First-principles data

Formula & Symmetry & System & Functional & Remark & Result & experiment \\
\hline
D022 VAl3 & - & - & r2SCAN meta-GGA & - & unit cell dimension a 3.744 Å; lattice constant c 8.241 Å & a = 3.78, c = 8.321 Å (diffraction) \\
Tc3Ni & Pm-3m, no. 221 & - & MACE-MPA-0 (machine-learned potential) & - & G_Hill 117.8 GPa; VRH-averaged elastic modulus E 313.6 GPa; highest zone-center phonon frequency of the computed cell 194.6 cm-1; ΔH_mix from the Fm-3m end members Tc and Ni -52.34 meV/atom; Poisson's ratio νH in the Hill approximation 0.332; polycrystalline longitudinal sound velocity 6.569 km s⁻¹ & - \\
SrPbCl4 & R-3m, no. 166 & (11-20) surface plane, 10.0 Å slab & GGA-PBEsol & - & CBM depth below vacuum 2.84 eV & - \\
SnSSe & - & two-dimensional crystal & GGA-PBE & doubtful & VBM depth below vacuum 6.08 eV & - \\
MgHg2Te3 & I-4m2, no. 119 & (100) surface plane, 4.6 Å slab & WC & doubtful: it includes the strain energy of another functional's geometry & surface energy per unit area 0.25 J m⁻² & - \\
α-CsCl & Pm-3m, no. 221 & neutral vacant Cs site, 32 atoms/cell & GGA-PBEsol & doubtful: the moment doesn't fit the electron count, so bands are partly filled on this k-mesh & total spin moment ms of the cell 0.768 Bohr magnetons; highest spin magnetic moment among all atomic sites 0.042 Bohr magnetons & - \\
BaPbHf2O6 & I-42m & - & GGA-PBE & - & E_f -2.92 eV/atom & - \\
MgCdF4 & Cmmm, no. 65 & (100) surface plane, 13.9 Å slab & GGA-PBEsol & - & average nearest-neighbor distance 2.028 Å; distance between the top and bottom atomic planes of the slab 13.60 Å; minimum distance between any two atoms 1.920 Å & - \\
MgCd2ZnS4 & P3m1, no. 156 & (11-20) surface plane, 10.0 Å slab & GGA-PBEsol & - & VBM depth below vacuum 6.03 eV & - \\
NaAgCo2O4 & C2/m, no. 12 & - & HSE06 hybrid DFT & - & calculated min. direct gap 3.344 eV & - \\
Sb2SeTe2 & R3m, no. 160 & two-dimensional crystal, 3-layer slab & PBE+D4 & doubtful & VBM depth below vacuum 5.09 eV & - \\
Sc2GaAlO6 & R3 & Sn substituting for Al, 1 in 4 & PET-OMat-S+D3(BJ) (machine-learned potential) & - & substitution energy E_sub 4.42 eV & - \\
orthorhombic Sb2S3 & - & two-dimensional crystal, 2-layer slab & PBE+D3(BJ) & - & VBM depth below vacuum 5.34 eV & - \\
pyrite-type PdSe2 & - & (100) surface plane, 6.2 Å slab & r2SCAN meta-GGA & - & CBM depth below vacuum 5.24 eV & PdSe2 (Pbca): electron affinity = 4.35 eV (nanostructure, 10.5 nm thick nanosheet) \\
YNi2B2C & I4/mmm, no. 139 & neutral B self-interstitial, 30-atom supercell, elemental reference states & r2SCAN meta-GGA & doubtful: it includes the strain energy of another functional's geometry & ΔEf 1.55 eV & - \\
Mg3Zn2O5 & C2/m & (100) surface, 13.1 Å film & PBE+D3(BJ) & - & WF 5.28 eV & - \\
GaSc3N4 & Pmm2, no. 25 & Si substitutional on Ga, 1/4 substitution & GGA-PBE & - & unit cell dimension a 3.581 Å; lattice parameter b 4.577 Å; lattice constant c 6.319 Å; doped-site bond distance d_avg, averaged over the 5 nearest neighbours 2.007 Å; change in average atomic volume -0.488 % & - \\
orthorhombic MgGeN2 & - & (100) surface plane, 8.3 Å slab & HSE03 & - & calculated bandgap energy 2.29 eV & MgGeN2 (Pna21): band gap = 4.28 eV (film, optical transmittance) \\
LaCo2B2 & I4/mmm, no. 139 & (100) surface plane, 7.1 Å slab & GGA-PBEsol & - & surface energy per unit area 2.44 J m⁻² & - \\
Ga4Se3S & P3m1, no. 156 & Ge substitutional on Ga (site 1 of 4), 1/16 substitution & PBE+D3(BJ) & doubtful: the moment doesn't fit the electron count, so bands are partly filled on this k-mesh & total spin moment ms of the cell 0.673 Bohr magnetons; highest spin magnetic moment among all atomic sites 0.076 Bohr magnetons & - \\
Sc2InN3 & P-3m1, no. 164 & (10-10) surface plane, 11.1 Å slab & GGA-PBEsol & - & CBM depth below vacuum 3.42 eV & - \\
CdMgSTe & P3m1, no. 156 & (11-20) surface plane, 8.6 Å slab & GGA-PBEsol & - & calculated min. direct gap 1.887 eV & - \\
TaWSe4 & - & Sb substitutional on Ta in a sheet, doped with 12.5% antimony & GGA-PBE & - & density of states N(E) averaged over approximately EF ± 0.4 eV 0.403 states/eV per atom & - \\
ZrO2 & P42/nmc & - & SevenNet-0 (machine-learned potential) & - & volume per atom 11.8 Å3/atom & volume = 11.13 Å³/atom (diffraction) \\
VNbO4 & Imm2, no. 44 & (100) surface plane, 8.0 Å slab & GGA-PBE & - & average nearest-neighbor distance 1.853 Å; distance between the top and bottom atomic planes of the slab 6.387 Å; minimum distance between any two atoms 1.785 Å & - \\
CoNiCu & I4mm, no. 107 & - & GGA-PBEsol & - & unit cell dimension a 2.465 Å; lattice constant c 10.56 Å & - \\
Co2Ag2SiGe3 & Pm, no. 6 & - & PET-OMat-S (machine-learned potential) & - & E_f -0.03 eV/atom & - \\
InAlPAs & Pmm2, no. 25 & - & GGA-PBEsol & - & unit cell dimension a 4.077 Å; lattice parameter b 4.086 Å; lattice constant c 17.30 Å & - \\
ZrTiN2 & R-3m, no. 166 & neutral vacant N site, 28-atom supercell, elemental reference states & DFT-LDA & doubtful: it includes the strain energy of another functional's geometry & ΔEf 3.50 eV & - \\
Ge5Si3C4 & Pm, no. 6 & Ga substitutional on Ge (site 2 of 5), doped with 10% gallium & GGA-PBE & - & density of states N(E) averaged over approximately EF ± 0.4 eV 0.076 states/eV per atom & - \\
L10 NiFe & - & (110) surface plane, 8.9 Å slab & GGA-PBE & - & WF 4.56 eV & - \\
HfSSe & P3m1, no. 156 & two-dimensional crystal, 1-layer slab & r2SCAN meta-GGA & doubtful & VBM depth below vacuum 6.08 eV & - \\